Computed values

Formula, Space group, Case, Functional, Remark, Result, measured
Pt3AgSi6, R-3m, -, MACE-MPA-0 (machine-learned potential), -, heat of formation -0.31 eV atom⁻¹, -
YLiO2, P6_3/mmc, -, TPSS, -, CBM effective mass 0.51 mₑ, -
Li2C2N2SeS, P1, P1 order with 67% unlike pairs, EV93, doubtful, CBM effective mass 1.70 mₑ, -
Hf2TiIrO8, C2/m, biaxially strained by -1.5% in the (001) plane, r2SCAN, -, a-axis lattice constant 9.262 Å; unit-cell parameter b 6.202 Å; c-axis length 4.796 Å; D_calc 8.741 g/cm^3; average nearest-neighbor distance ⟨dNN⟩ 1.984 Å; minimum first-shell coordination distance d_min of Ir 1.970 Å, -
Hf2WS4Se2, Cm, -, HSE06+D3(BJ), -, theoretical electronic band gap 0.00 eV, -
RbAuF4, P4/mmm, -, r2SCAN, -, mean atomic volume 19.2 Å³ per atom, RbAuF4 (I4/mcm): volume = 18.86 Å³/atom (diffraction)
MgTaRuCu, P4/nmm, -, r2SCAN, -, "near-Fermi-level density of states (DOS, window half-width ≈ 0.4 eV) 0.544 states/eV per atom; ΔE vs. F-43m order -96.93 meV/atom", -
Mg4RuAg3, P4/mmm, -, PBEsol, -, lowest zone-centre optic mode frequency (negative when imaginary) 69.35 cm-1, -
beta-KrF2, -, pressurized to 8 GPa, HSE06+D3, -, a-axis lattice constant 4.262 Å; c-axis length 5.251 Å; D_calc 4.241 g/cm^3; average nearest-neighbor distance ⟨dNN⟩ 1.853 Å; minimum first-shell coordination distance d_min of Kr 1.853 Å; longest Kr bond length in the first coordination shell 1.853 Å, "KrF2 (P42/mnm) at ambient pressure: a = 4.585, c = 5.827 Å (193 K); KrF2 (solid) at ambient pressure: density = 3.24 g/cm³ (tetragonal, calculated from lattice constants, X-ray)"
LaAgSe, P4/nmm, -, PET-MAD-S 1.6 (machine-learned potential), -, elastic stiffness constant C44 2.71 GPa; ν (Hill average) 0.387, -
ordered Cd0.6Zn0.4S, I-4m2, -, r2SCAN, -, mean atomic volume 22.9 Å³ per atom, -
SnGe3S2TeSe, Cm, -, PBEsol, -, minimum first-shell coordination distance d_min of Se 2.623 Å; longest Se bond length in the first coordination shell 3.020 Å, -
RuAg2CuO4, P2/m, -, r2SCAN, -, net magnetization 0.25 μB per atom, -
C5H3BrN2O2, P1, pressurized to 4 GPa, HSE06+D3, -, mean atomic volume 10.2 Å³ per atom, -
MgZn6S6Se, R3m, pressurized to 1.5 GPa, PBEsol, -, mean atomic volume 19.7 Å³ per atom, -
SnSb, Pmna, -, r2SCAN, -, heat of formation 0.15 eV atom⁻¹, -